crystal, space group, case, method, remark, V/N [Å^3/atom], measured
InSbTe₂, Imma, -, DFT-PBEsol, -, 30.2, -
Cs₂CrClBr₅, I4mm, -1.2% biaxial strain parallel to (001), SOGGA, -, 30.9, -
In₆AlP₅Sb₂, R3m, +1.2% biaxial strain parallel to (0001), MACE-MPA-0+D3(BJ) (machine-learned potential), -, 27.6, -
TlAlPAs, Cm, -, DFT-PBEsol, -, 24.7, -
Ni₅In₂, Cccm, -1.5% biaxial strain parallel to (001), r2SCAN+rVV10, -, 12.9, -
La₄PtCu₂Pd, Pmm2, -, DFT-r2SCAN, -, 25.4, -
Mo₄NiGaS₈, F4̄3m, -, MACE-MPA-0 (machine-learned potential), -, 17.3, -
CCl₂Se₄, Pna2₁, -, r2SCAN+D3(BJ), doubtful: it relaxed to a cell whose proportions differ from the given one's by over 8%, 25.3, -
HfCuSiP, P4/nmm, -, MACE-MPA-0 (machine-learned potential), -, 15.2, -
TaW₂S₂Se₄, P3m1, -, rev-vdW-DF2, -, 20.0, -
WRh3, Pm-3m, -, r2SCAN+rVV10, -, 14.0, WRh3 (P63/mmc): volume 14.00 Å³/atom (diffraction)
HfTa4W5, P4/mmm, -, DFT-PBEsol, -, 16.8, -